Simulation summary

formula; space group; system; theory; remark; result; experimental value
RbNaH₂O₂; Pm, No. 6; -; DFT-PBE; -; bulk modulus 13 GPa; -
cubic PbTiO3; Pm-3m; -; DFT-PBEsol; -; "elastic constant C44 100.7 GPa; Poisson's ratio (Hill average) 0.278; longitudinal speed of sound in a polycrystal 6.211 km/s; transverse speed of sound in a polycrystal 3.442 km/s; elastic Debye temperature 497.8 K"; "C44 = 62 GPa (cubic paraelectric, 783 K); PbTiO3 (perovskite, P4mm): Poisson's ratio = 0.2 (ceramic, approximate); PbTiO3 (P4mm): Debye temperature = 337 K (polycrystal, calorimetric, specific heat)"
Nb₄BCS₂; P-3m1, No. 164; -; SevenNet-0 (machine-learned potential); -; volume 14.1 Å³ per atom; -
PbHgSTe; P4/mmm; -; DFT-PBEsol; -; volume 26.9 Å³ per atom; -
CdZnO₂; R3m, No. 160; -; DFT-HSE06; -; calculated band gap 1.36 eV; -
Mg₃MnO₄; C2/m, No. 12; uniaxial [001] strain of +1.5%; PET-OMat-S (machine-learned potential); -; volume 10.2 Å³ per atom; -
NbCo₂NiSi₂; Pmn2₁, No. 31; -; DFT-PBEsol; -; density of states within about 0.4 eV of the Fermi level 0.732 states/eV per atom; -
NaCuClI; R3m, No. 160; under 2 GPa; r2SCANh; -; calculated band gap 2.90 eV; -
Sc₄O₃S₃; P2/m, No. 10; -; DFT-PBEsol; -; volume 15.3 Å³ per atom; -
Mg₂HfGeO₆; R3, No. 146; -; mBJ; doubtful; hole mass (harmonic mean over directions) 2.086 m_e; -
W₂PtAl₅; P4/mmm, No. 123; -; MACE-MPA-0 (machine-learned potential); -; volume 15.1 Å³ per atom; -
NbAs (niobium arsenide); I4₁md, No. 109; -; DFT-PBEsol; -; volume 17.1 Å³ per atom; volume = 17.39 Å³/atom (diffraction)
AuAgTe4; P2/c; +1.5% uniaxial strain along [010]; PET-OMAD-S+D3(BJ) (machine-learned potential); doubtful: it relaxed to a cell whose proportions differ from the given one's by over 8%; volume 24.4 Å³ per atom; unstrained AuAgTe4 (P2/c): volume = 27.81 Å³/atom (diffraction)
Ta₃VO₁₀; Pm, No. 6; biaxially strained by +0.8% in the (001) plane; DFT-PBEsol; -; hole mass (harmonic mean over directions) 2.245 m_e; -
TaNi6Al; P63/mmc; -; DFT-PBE; -; largest spin moment on one atom 0.000 μB; -
ZrHfN₂; P-6m2, No. 187; fixed ZrTiN₂ cell; LDA (VWN); doubtful; mean Fermi velocity 5.236 10⁵ m/s; -